DFT results

Formula & Space group & Theory & Result & measured \\
\hline
tetragonal HgIn$_2$Te$_4$ & P$\bar{4}$2m & GGA-PBEsol & V/N 34.6 Å³/atom & HgIn2Te4 (I-4): volume = 33.81 Å³/atom (diffraction) \\
SrNbNiAs2 & I-4m2 & GGA-PBEsol & DOS within ~0.2 eV of E$_F$ 0.830 states/eV per atom; VRH shear modulus G 26.88 GPa; Hill Young's modulus E$_H$ 72.22 GPa; single-crystal elastic constant C11 118.4 GPa; single-crystal elastic constant C12 79.31 GPa; single-crystal elastic constant C13 55.43 GPa & - \\